Simulation summary

AlRuBiLaO6 (R3), pressure: 3 GPa by PBEsol+SOC -> magnetic moment 0.10 Bohr magnetons per atom
Cd3Zn2Te5 (R3m), -1.5% uniaxial strain along [11-20] by HSE06 hybrid DFT (remark: without LO-TO splitting) -> highest-frequency Γ mode without LO–TO splitting 186 cm-1
W2N (P63/mmc), (10-10) plane strained biaxially by +4.5% by r2SCAN+SOC -> DOS within ~0.2 eV of EF 0.506 states/eV per atom, strain energy 82.62 meV/atom, average in-plane stress (σxx + σyy)/2 (tensile > 0) 22.06 GPa
TiBaP2O8 (P-3m1) by r2SCAN meta-GGA (remark: doubtful) -> reciprocal of the direction-averaged inverse hole effective mass 2.033 mₑ
thortveitite-type In2Si2O7, uniaxial [010] strain of -1.6% by r2SCAN meta-GGA (remark: without LO-TO splitting) -> highest-frequency Γ mode without LO–TO splitting 1148 cm-1; vs expt.: unstrained In2Si2O7 (C2/m): highest zone-centre phonon 1175 cm⁻¹ (infrared spectroscopy)
YZnNiGe2 (F222) by LDA (VWN) -> DOS within ~0.4 eV of EF 0.253 states/eV per atom
Co2PdSn4 (R-3m), +2.25% biaxial strain in the (0001) plane by HSE06 hybrid DFT -> calculated band-gap energy 0.00 eV
c-Zr3N4 by WC -> calculated band-gap energy 0.64 eV; vs expt.: band gap 1.6 eV (cubic (c-Zr3N4))